Computed values

* Si5C3 in R3m, -1% uniaxial strain along [0001]: rMS-RPBEl density of electronic states g(E) within roughly 0.2 eV on either side of the Fermi level 0.150 states/eV per atom
* Ga$_3$AlP$_2$Sb$_2$ in Cmm2, #35: DFT-PBEsol min. optical phonon freq. at Γ (imag. as negative) 59.15 1/cm
* Hg$_3$S$_2$Se in C2/c, #15, keeping the Pb$_3$S$_2$Se lattice: AM05 calculated minimum vertical band gap 0.265 eV
* Zr$_2$TaN$_3$ in Immm, #71, keeping the Zr$_2$VN$_3$ lattice: DFT (r2SCAN) (remark: without LO-TO splitting) top zone-centre optical mode 549 1/cm
* SnSi$_7$ in Amm2, #38, +1.5% uniaxial strain parallel to [001]: mTASK calculated minimum vertical band gap 1.089 eV
* CaGe2Te3 in Immm: DFT (r2SCAN) cell volume per atom 29 A^3/atom
* SrYIr$_4$ in F$\bar{4}$3m, #216: rev-vdW-DF2 heat of formation -0.5 eV per atom
* Hf2TaNbSiGe in C2/c: hybrid DFT (HSE06) cell volume per atom 18 A^3/atom
* CaPdRhGe$_2$ in I$\bar{4}$m2, #119: hybrid DFT (HSE06) density of electronic states g(E) within roughly 0.2 eV on either side of the Fermi level 0.449 states/eV per atom
* RbCl$_2$F in P4/mmm, #123: DFT (LDA) cell volume per atom 24 A^3/atom
* MgIn2Se4 in I-42m, +1.6% biaxial strain in the (110) plane, other dimensions held: HISS calculated VBM–CBM gap 2.3 eV
* TiNbGe$_2$As$_2$ in P4mm, #99: DFT-PBEsol cell volume per atom 16 A^3/atom
* MnFe2Sn in Fm-3m: hybrid DFT (HSE06) (remark: not the ground state) calculated VBM–CBM gap 0.0 eV
* HfNbO4 (hafnium niobium oxide) in I4_1md, #109: hybrid DFT (HSE06) (remark: doubtful: the run may have ended in a false, metastable or unconverged electronic or spin state) density of electronic states g(E) within roughly 0.4 eV on either side of the Fermi level 0.256 states/eV per atom
* 6H-SiC in P6$_3$mc, #186, +2.4% equibiaxial strain in (0001): WC cell volume per atom 11 A^3/atom [measured: unstrained SiC (6-layer polytype, P63mc): volume = 10.36 Å³/atom (diffraction)]
* Mg$_2$Y in Fd$\bar{3}$m, #227: rev-vdW-DF2+U min. optical phonon freq. at Γ (imag. as negative) 88.83 1/cm
* Sc$_2$YAl$_2$N$_5$ in R$\bar{3}$m, #166: PET-MAD-S 1.6 (machine-learned potential) min. optical phonon freq. at Γ (imag. as negative) 103.7 1/cm, phonon thermal conductivity perpendicular to the c-axis at 300 K 8.810 W/(m·K)
* CuTeF$_6$ in Fm$\bar{3}$m, #225: DFT (LDA) density of electronic states g(E) within roughly 0.2 eV on either side of the Fermi level 0.201 states/eV per atom
* Ca$_4$Si$_2$SeS$_7$ in Pm, #6: r2SCANh (remark: doubtful: it includes the strain energy of another functional's geometry) energy of mixing ΔE$_{mix}$ (reference states: Ca$_2$SiS$_4$ and Ca$_2$SiSe$_4$, both in space group Ama2) 13.21 meV atom⁻¹
* CuAl2-type In2Cu in I4/mcm: SCAN (remark: doubtful: it includes the strain energy of another functional's geometry) heat of formation 0.0 eV per atom
* cubic CdS in F$\bar{4}$3m, #216, -1% uniaxial strain parallel to [001]: hybrid DFT (HSE06) calculated VBM–CBM gap 1.9 eV [measured: unstrained CdS (sphalerite, F-43m): band gap = 2.42 eV (298 K)]
* Y$_6$BiO$_{12}$ in R$\bar{3}$, #148: hybrid DFT (HSE06) density of electronic states g(E) within roughly 0.4 eV on either side of the Fermi level 0.469 states/eV per atom
* layered hexagonal MgMoN$_2$, +2.4% equibiaxial strain in (11$\bar{2}$0): HSE03 calculated VBM–CBM gap 1.2 eV
* 3R-MoS$_2$, +2% uniaxial strain parallel to [1$\bar{1}$00]: HSE06+D3 calculated VBM–CBM gap 1.4 eV